DFT results

Calculations on CdPb3Se2STe in Cm with HSE06 yield a mean electron effective mass of 0.26 electron masses. With PBEsol, we obtain for KRbO2 in Imm2 a calculated band gap of 1.99 eV. With HSE06+D3, we obtain for Be₂Br₃I in Cm, #8 (remark: without LO-TO splitting) a highest zone-center phonon frequency of 587 cm⁻¹. Calculations on PdIrHfSc in F4̄3m, #216 with MACE-MPA-0 (machine-learned potential) yield a shear modulus (Hill average) of 35.36 GPa, a Young's modulus (Hill average) of 98.65 GPa, an elastic constant C11 of 181.8 GPa, an elastic constant C12 of 143.7 GPa, an elastic constant C44 of 53.49 GPa and a Poisson's ratio (Hill average) of 0.395. With r²SCAN+D3(BJ)-ATM, we obtain for Sc₂Li₂STe₃ in C2, #5 a formation energy of -1.36 eV per atom. With PBEsol, we obtain for Ag4AuSn in C2 (-3.6% uniaxial strain along [001]) (remark: doubtful) an energy relative to the unstrained cell of 6.878 meV/atom. With PBEsol, we obtain for Ga₃B₂Sb₅ in R3m, #160 a lowest optical phonon at the zone centre (negative if imaginary) of 34.83 cm⁻¹, a mean lattice thermal conductivity at 300 K of 16.11 W/(m K), a lattice thermal conductivity across the c axis at 300 K of 18.66 W/(m K) and a mean lattice thermal conductivity at 300 K with a single isotope of each element of 16.66 W/(m K). With SCAN+rVV10, we obtain for Pd₂Ta in Immm, #71 (-1.5% isotropic strain within the (100) plane) a calculated band gap of 0.00 eV. With HSE06, we obtain for AlB₃N₄ in P4̄3m, #215 (under 4 GPa) a calculated smallest direct gap of 5.048 eV. With EAM (force field), we obtain for CuTa₂ in I4/mcm, #140 a shear modulus (Hill average) of 48.52 GPa, a Young's modulus (Hill average) of 131.8 GPa, an elastic constant C11 of 227.7 GPa, an elastic constant C12 of 178.2 GPa, an elastic constant C13 of 113.2 GPa and an elastic constant C33 of 174.2 GPa. With HSE06, we obtain for Cd₃Ba₃SbAs₂H₃ in R3, #146 a formation energy of -0.74 eV per atom. With PET-OMat-S (machine-learned potential), we obtain for Pd₅Co in P6̄2m, #189 a formation energy of 0.03 eV per atom. With LDA, we obtain for Ca4SeTe3 in R3m a calculated band gap of 2.63 eV. With PET-OMAD-S (machine-learned potential), we obtain for Ga₂AlMo₃Sb₃ in Fmm2, #42 (-1.6% isotropic strain within the (100) plane) an energy relative to the unstrained cell of 10.19 meV/atom and a mean in-plane stress, positive in tension of -6.402 GPa. With BLYP, we obtain for IrNaTe₂ in R3m, #160 a formation energy of -0.39 eV per atom. With HSE06, we obtain for AuNi₄ in C2/m, #12 (remark: doubtful: the cell isn't fully relaxed) a net magnetic moment of 0.74 μB per atom. Calculations on Pd₂MgCaGe₂ in P3̄m1, #164 with PET-OMAD-S (machine-learned potential) yield a bulk modulus of 81 GPa. With PBEsol, we obtain for CdSbP in I2₁2₁2₁, #24 (constrained to the CdAsP lattice) (remark: doubtful: the gap is so narrow that the bands may be crossed or inverted) a calculated smallest direct gap of 0.728 eV. With WC, we obtain for Cd₃Te₂Se in Cm, #8 a volume of 32.3 Å³ per atom. Calculations on Au₂PtBa₃As₃ in R32, #155 with r2SCAN yield a volume of 27.1 Å³ per atom. With LDA, we obtain for SnGe2C in R3m (-1% biaxial strain in the (0001) plane) a density of states within about 0.2 eV of the Fermi level of 0.078 states/eV per atom. Calculations on ZrVNi2Ge4 in P4mm with r²SCAN+rVV10 yield a density of states within about 0.2 eV of the Fermi level of 0.437 states/eV per atom, a spin polarisation near the Fermi level of -30.30 % and a largest spin moment on one atom of 0.916 μB. With optB88-vdW, we obtain for Mg3Ga in Pm-3m a volume of 20.8 Å³ per atom. With PBEsol, we obtain for ZrPbO₃ in Imma, #74 a shear modulus (Hill average) of 71.84 GPa, a Young's modulus (Hill average) of 188.0 GPa, a Poisson's ratio (Hill average) of 0.308, a longitudinal speed of sound in a polycrystal of 5.609 km/s and a transverse speed of sound in a polycrystal of 2.953 km/s. With LDA, we obtain for α-MoTe₂ (+2.25% axial strain in the [11̄00] direction) a calculated smallest direct gap of 0.935 eV. In the lab, MoTe2 (P63/mmc) shows a smallest direct gap of 1.06 eV (roughly, as the A exciton's energy, at an unstated temperature, by spectroscopic ellipsometry, on exfoliated multilayer flakes). With PET-MAD-S 1.6+D3(BJ) (machine-learned potential), we obtain for CdZnTe₂ in Cm, #8 a volume of 31.1 Å³ per atom. Calculations on Na₄Br₂IClF₄ in Amm2, #38 with SevenNet-l3i5 (machine-learned potential) yield a lowest optical phonon at the zone centre (negative if imaginary) of 38.44 cm⁻¹. Calculations on Au6AgPd in Cmmm (on the lattice of Au6LiAg) with PBEsol yield a density of states within about 0.2 eV of the Fermi level of 0.317 states/eV per atom. With PBEsol, we obtain for Rh3Si in I4/mcm (remark: without LO-TO splitting) a highest zone-center phonon frequency of 407 cm⁻¹. Calculations on Ga2Al3N5 in R3m (at 4 GPa) with PET-OMAD-S (machine-learned potential) yield a volume of 10.6 Å³ per atom. With HSE06, we obtain for ZnPtMo in P4mm, #99 a calculated band gap of 0.00 eV. Calculations on LiFeHf2O6 in R3 with MACE-MPA-0 (machine-learned potential) (remark: without LO-TO splitting) yield a highest zone-center phonon frequency of 663 cm⁻¹.